Crystal, Symmetry, Case, Theory, Remark, Result, observed
PdNiSi2, Pmn21, -, GGA-PBEsol, -, density of electronic states g(E) within roughly 0.2 eV on either side of the Fermi level 0.292 states/eV per atom, -
ScInN2, R-3m, -, PET-OMat-S (machine-learned potential), -, arithmetic mean of the Voigt and Reuss shear moduli 94.54 GPa; Hill-averaged Young's modulus 240.6 GPa; C11 342.4 GPa; C12 107.1 GPa; C13 92.28 GPa; C33 319.9 GPa, -
tetragonal tantalum vanadium oxide (Ta2VO6), #136, -, GGA-PBE, -, atomic volume 12 Å³ per atom, volume 11.05 Å³/atom (diffraction)
Nb3VSe4Te4, P3m1, +2% biaxial strain in the (10-10) plane, GGA-PBEsol, -, density of electronic states g(E) within roughly 0.4 eV on either side of the Fermi level 0.730 states/eV per atom; spin polarization near EF -3.52 %; maximum site-projected spin moment 0.796 Bohr magnetons, -
V4Ni4SnSi3, P-43m, -, PET-OMat-S (machine-learned potential), -, atomic volume 14 Å³ per atom, -
FeMo2, P-3m1, P-3m1 order with 42% unlike pairs, EAM (force field), -, "E − E(P-3m1 order, 67% unlike pairs) 53.09 meV atom⁻¹", -
trigonal Sn3S2Se, #164, using the Pb3S2Se cell parameters, GGA-PBEsol, without LO-TO splitting, maximum zone-center phonon frequency (no LO-TO splitting) 205 cm-1, -
InS, -, "sheet, +1.5% uniaxial strain in its plane, at right angles to a shortest lattice vector", GGA-PBE, -, theoretical minimum vertical band gap 1.664 eV, -
TiGeO4, P-421m, -1.5% biaxial strain in the (001) plane, revTPSS, -, theoretical minimum vertical band gap 1.635 eV, -
trigonal platinum sulfide (PtS2), #164, -, PBE+D3(BJ), -, E_form -0.5 eV atom⁻¹, "formation enthalpy -110.1 kJ/mol, or -0.3804 eV/atom (298 K)"
cubic ScN, -, pressurized to 5 GPa, GGA-PBE, -, density of electronic states g(E) within roughly 0.2 eV on either side of the Fermi level 0.023 states/eV per atom, -
trigonal indium gallium selenide (In3GaSe4), #156, (10-10) in-plane biaxial strain of -1%, PBE+D3(BJ), -, atomic volume 28 Å³ per atom, -
rhombohedral Bi, #166, pressurized to 6 GPa, GGA-PBE, -, lattice parameter a 4.462 Å; cell length c 11.19 Å; theoretical density 10.79 g/cm^3; average nearest-neighbor distance 3.059 Å; minimum first-shell coordination distance d_min of Bi 3.059 Å; maximum first-shell Bi–neighbour separation r_max 3.059 Å, "Bi (R-3m) at ambient pressure: density 9747 kg/m³; Bi (hexagonal axes, R-3m) at ambient pressure: a = 4.55 Å"
orthorhombic hafnium titanium selenide (HfTiSe4), #65, -, WC, -, density of electronic states g(E) within roughly 0.2 eV on either side of the Fermi level 0.149 states/eV per atom, -
beta-Ga2O3, C2/m, -, GGA-PBEsol, -, atomic volume 11 Å³ per atom, "volume 10.44 Å³/atom (273 K, diffraction)"
hexagonal Al2ZnGeO6, #187, pressurized to 3 GPa, r2SCAN+D3(BJ), -, change in cell volume -2.288 %, -